At the PET-OMAD-S (machine-learned potential) level, Mg4SSeTe2 in P3m1, No. 156 shows a lowest optical-branch frequency at the BZ center (negative for an imaginary mode) of 28.76 cm^-1.
At the hybrid DFT (HSE06) level, ordered In0.8Al0.2Sb in I-4m2, No. 119 shows a heat of formation of -0.23 eV per atom.
According to r2SCANh, As3PSn2Zn2 in C2, No. 5 has an average volume per atom of 24.5 Å^3/atom.
At the DFT (LDA) level, Rh3Cu6InSn2 in C2/m (remark: doubtful: it includes the strain energy of another functional's geometry) shows an E_mix (ref. RhCu2In and RhCu2Sn, both P4/mmm) of -7.892 meV per atom.
At the hybrid DFT (HSE06) level, SrC6 in R-3m shows a heat of formation of -0.10 eV per atom.
In experiments on unstrained Co2FeSi (L2_1 full Heusler, Fm-3m), the ordered moment is 2.6 μB (for Fe, 300 K, XMCD at L2). According to LAK, Co2FeSi in Fm-3m (-3.6% uniaxial strain along [001]) has a density of electronic states g(E) within roughly 0.2 eV on either side of the Fermi level of 0.144 states/eV per atom, a spin polarization around the Fermi energy of 91.30 % and a maximum local spin moment of 3.116 μ_B.
According to LMBJ, Si5Sn in C2/m, No. 12 has a direction-averaged hole mass mh (harmonic mean) of 0.224 m_e.
According to DD-RSH-CAM, InGaB2N4 in Amm2 (+3.6% uniaxial strain along [010]) has a calculated smallest valence-to-conduction band gap at the same k-point of 3.406 eV.